Simulation summary

When ZrTi3Si3Ge [Pm] (-1.2% biaxial strain in the (001) plane) is calculated with LDA (VWN), the calculated band gap is 0.00 eV.

We ran HSE06@PBE on CuPt-ordered GaP0.5As0.5 and found that its calculated band gap is 1.80 eV. In the lab, GaP0.5As0.5 (alloy, F-43m) shows a band gap of 2.0 eV (300 K).

We ran PBEsol0 on a two-dimensional structure of B1 P1 and found that its calculated band gap is 1.94 eV.

We ran HSE06@PBE on ordered Na0.25Li0.75H [Pmmm, #47] (+1.5% equibiaxial strain in (100), other strain components zero) and found that its calculated band gap is 4.27 eV.